Bi₂P₄O₁₃ [C2/c] by HSE06 => average volume per atom 14 Å³ per atom [lab value: volume = 13.81 Å³/atom (diffraction)]
Ti2WPd [P4/mmm] by r2SCAN => ρ 10.20 g/cc, energy relative to competing phases -1 meV per atom, atomisation energy per atom 5.71 eV/atom, electronic density of states at the Fermi level N(EF) 0.63 per eV per atom
Al5Sb3Te3 [Pmm2] by r2SCAN => G-modulus 23 GPa, Young's modulus 57 GPa
Hf₃Si [P4₂/n], P interstitial (Pᵢ) by r2SCAN => binding energy Eb of one inserted P atom 1.64 eV, lattice volume expansion due to a single phosphorus interstitial 14.4 Å3, change in total cell magnetisation on addition of one phosphorus atom 0.00 Bohr magnetons